At the hybrid DFT (HSE06) level, cuspidine-type Nd$_4$Ga$_2$O$_9$ (remark: 4f levels left out) shows a theoretical band gap E$_g$ of 5.2 eV.

According to DFT (r2SCAN), Rh2IrSe6 (C2/m) has a theoretical band gap E$_g$ of 0.0 eV.

According to hybrid DFT (HSE06), Yb(SeO$_3$)F (P$\bar{1}$, #2) has a theoretical band gap E$_g$ of 4.2 eV.

According to hybrid DFT (HSE06), HgMnGeS$_3$ (Cmcm, #63) has a theoretical band gap E$_g$ of 0.0 eV.

At the hybrid DFT (HSE06) level, Sr$_3$BrCl$_5$ (C2/m, #12) shows a theoretical band gap E$_g$ of 6.3 eV.

At the hybrid DFT (HSE06) level, KBeAmF$_6$ (P2$_1$/m, #11) shows a theoretical band gap E$_g$ of 3.8 eV.

According to hybrid DFT (HSE06), La$_2$YIr$_9$ (R$\bar{3}$m, #166) has a theoretical band gap E$_g$ of 0.0 eV.

At the hybrid DFT (HSE06) level, SiICl$_2$ (C2/m, #12) shows a theoretical band gap E$_g$ of 4.5 eV.

According to hybrid DFT (HSE06), IrSe$_2$ (P$\bar{1}$, #2) has a theoretical band gap E$_g$ of 0.8 eV. When IrSe2 (Pnma) is measured, the optical gap is 1.0 eV (300 K, direct, approximate).

According to hybrid DFT (HSE06), CsHgAmSe$_3$ (Cmcm, #63) has a theoretical band gap E$_g$ of 1.0 eV.

According to DFT (r2SCAN), Ag$_2$Au$_3$Zn$_2$ (Immm, #71) has a theoretical band gap E$_g$ of 0.0 eV.

According to r2SCAN+rVV10, SnS (P-1) has a theoretical band gap E$_g$ of 0.7 eV. As measured, SnS (orthorhombic, Pnma) has a band gap of 1.07 eV (ceramic).